DFT results

Y4Fe2Ga5 in P2/m, no. 10; r²SCAN; calculated Eg: 0.0 eV
Co3Pt in Pmmm, no. 47; r²SCAN; DOS at EF with SOC: 0.75 per eV per atom; E_coh with spin-orbit coupling: 4.81 eV/atom
Ca3ScAg4 in P4/mmm, no. 123; r²SCAN; average Ca Bader charge: 1.33 e; average Sc Bader charge: 1.54 e; average Ag Bader charge: -1.38 e
C16H10N4O4PbS2 in P2/c, no. 13; r2SCAN+rVV10; E_hull: 180 meV atom⁻¹; cohesive energy: 5.30 eV/atom; mass density: 2.49 g/cm3; E_form (SOC): -0.254 eV/atom
AgIr2O6 in P-31m, no. 162; r²SCAN; single-crystal elastic constant C11: 243 GPa; single-crystal elastic constant C12: 129 GPa; single-crystal elastic constant C13: 53.9 GPa; single-crystal elastic constant C33: 83.6 GPa; single-crystal elastic constant C44: 21.9 GPa; single-crystal elastic constant C15: -9.5 GPa
YbPt2B in P6222, no. 180; r²SCAN; ΔHf: -1.0 eV/atom
HfCuGeAs in P4/nmm; r²SCAN; absolute value of the nuclear quadrupole coupling constant of copper: 7.57 MHz; highest nuclear quadrupole resonance frequency of copper: 3.78 MHz; electric field gradient Vzz at Ge: -14.5 ×10²¹ V/m²; (Vxx − Vyy)/Vzz at the Ge site: 0.00; absolute value of the nuclear quadrupole coupling constant of germanium: 68.5 MHz; highest nuclear quadrupole resonance frequency of germanium: 11.4 MHz
MgPt3 in Cmmm; r²SCAN; average volume per atom: 15 Å3/atom; vs expt.: MgPt3 (P4/mmm): volume = 14.00 Å³/atom (diffraction)